Computed values

NaAgPtBr6 in P312; HSE06; mean atomic volume: 30.7 Å³ per atom
hexagonal ZrO, ε_[1-100] = +1.6%, uniaxial; LAK; mean atomic volume: 13.4 Å³ per atom; vs expt.: unstrained ZrO (Fm-3m): volume = 12.33 Å³/atom (diffraction)
CaMgZn2Al in I-4m2, #119, -0.75% biaxial strain parallel to (001); PBEsol; mean atomic volume: 20.1 Å³ per atom
Mg2YNbO6 in R3; PBEsol; mean atomic volume: 11.5 Å³ per atom
Li5PO in P4/mmm, #123; MS0; mean atomic volume: 10.7 Å³ per atom
CsH in R3m, #160; LDA; mean atomic volume: 28.2 Å³ per atom; vs expt.: CsH (Fm-3m): volume = 32.40 Å³/atom (diffraction)
MoTlOCl4 in C2, #5; optPBE-vdW; mean atomic volume: 25.1 Å³ per atom
Sc4Se4TeS in C2/m, #12; PBEsol; mean atomic volume: 24.0 Å³ per atom